- RhCo (I4₁/amd), (110) slab, 5.1 Å thick film: r²SCAN surface energy γ 2.28 J m-2
- TiNiCo₆ (Fm3̄m): GGA-PBEsol bulk modulus K 220 GPa
- Hf₄Co₇Ge₆ (Im3̄m), zirconium substituting for hafnium, 1 out of 8: TM N(E) within ~0.4 eV of EF 0.534 states/eV per atom
- Hf₄AuC₂S (P6̄m2): GGA-PBEsol lattice parameter a 3.297 angstrom, lattice parameter c 12.96 angstrom
- Na₂TaVSe₄ (P6̄m2), (112̄0) slab, 3.5 Å thick film: r²SCAN net magnetic moment μ 0.25 Bohr magnetons per atom
- PtRh₂S₄ (I4₁/amd), neutral sulfur vacancy, periodic cell with 28 atoms: OFR2 N(E) within ~0.4 eV of EF 0.562 states/eV per atom
- Co17Sb (Amm2), close pair: GGA-PBEsol N(E) within ~0.4 eV of EF 0.994 states/eV per atom, spin polarisation in the vicinity of the Fermi level -44.04 %, total spin moment ms of the cell 50.56 μ_B, largest atomic spin magnetic moment 1.680 μ_B, pairwise interaction energy ΔE_int (positive = repulsive) 0.787 eV
- Sc₆Se₅ (C2/m): r²SCAN smallest interatomic separation 2.688 angstrom
- V3Al (Cmmm), neutral V vacancy (next to 14 V), 36-atom cell: r²SCAN N(E) within ~0.4 eV of EF 1.106 states/eV per atom
- ScGe (scandium monogermanide), (001) surface slab, ≈10 Å thick, Sc → Y substitution at the outermost Sc sites: HSE N(E) within ~0.2 eV of EF 0.588 states/eV per atom
- Ba2SrMgO (P4/mmm), neutral Mg vacancy, 30-atom cell, from the pure elements: GGA-PBEsol defect formation energy 0.93 eV
- Rh2S3 (Pbcn), (010) surface, 11.9 Å film: GGA-PBEsol electron work function 5.52 eV
- Sc₂CrC₂ (C2/m), cobalt substituting for chromium, 1 out of 6: r²SCAN substitutional energy -0.05 eV
- TiAu₂ (I4/mmm), silicon substituting for titanium, 1 out of 9: GGA-PBEsol substitutional energy 1.86 eV
- Mg₃ZnGa₄ (P1̄): r²SCAN N(E) within ~0.4 eV of EF 0.323 states/eV per atom
- FeCo₄Ni₈ (C2/m), (100) slab, 7.8 Å thick film: AM05 N(E) within ~0.2 eV of EF 1.364 states/eV per atom, spin polarisation in the vicinity of the Fermi level -73.25 %, largest atomic spin magnetic moment 2.627 μ_B
- Cu₂SiSe₃ (Imm2), (100) slab, 11.7 Å thick film: r²SCAN E_vac − E_VBM 5.19 eV
- A15 Ta3Au (Pm-3n): OFR2 N(E) within ~0.4 eV of EF 1.118 states/eV per atom
- SnGe2 (C2/m), (100) surface, 18.9 Å film, hydrogen-capped: EV93 E_vac − E_VBM 4.08 eV
- Cu4CoSi2S7 (C2): LDA (remark: not the ground state) net magnetic moment μ 0.21 Bohr magnetons per atom
- LiCoSO₄F (P1̄), neutral lithium vacancy, periodic cell with 32 atoms: GGA-PBEsol computed occupied-unoccupied gap 0.000 eV
- Na6WP4 (P63mc): HISS computed widest gap in the density of states around EF 2.110 eV, computed occupied-unoccupied gap 2.110 eV
- MgCoNi₂C (P4/mmm), neutral cobalt-on-nickel antisite defect, 30-atom supercell, referenced to the pure elements: HSE (remark: doubtful: it includes the strain energy of another functional's geometry) defect formation energy 0.77 eV
- BeZn₂Te₃ (Imm2), (100) slab, 4.2 Å thick film: HSE surface energy γ 0.23 J m-2
- Ca₂HgI₄ (R3̄m), 2D form, 1 layer thick: HISS+SOC computed Eg 4.19 eV
- perovskite YGaO₃ (Pnma): r²SCAN computed Eg 4.73 eV
- Ta₃NbW₈ (P3m1): GAM N(E) within ~0.4 eV of EF 0.555 states/eV per atom
- La2PtSi2 (C2/m), (010) surface, 6.4 Å film: r²SCAN N(E) within ~0.2 eV of EF 0.745 states/eV per atom
- Cu3SbSe4 (I-42m), Ti substituting for Sb, 1 in 4: r²SCAN lattice parameter a 5.632 angstrom, lattice parameter c 11.23 angstrom, mean distance between the dopant and its 4 nearest neighbours 2.432 angstrom, relative change in volume per atom -1.624 %
- La2MoO6 (I41/acd): r²SCAN+rVV10 heat of formation -3.22 eV atom⁻¹
- BaEu₂NiO₅ (Immm): GGA-PBEsol lattice parameter a 3.761 angstrom, unit cell dimension b 5.780 angstrom, lattice parameter c 11.29 angstrom, mass per unit volume 7.849 g/cm^3, mean nearest-neighbor separation 2.174 angstrom, smallest interatomic separation 1.880 angstrom [experiment: a = 3.802, b = 5.854, c = 11.512 Å (diffraction, on the paper's own axes)]
- ZrV₃C₄ (R3̄m), (112̄0) slab, 7.5 Å thick film: r²SCAN N(E) within ~0.2 eV of EF 0.462 states/eV per atom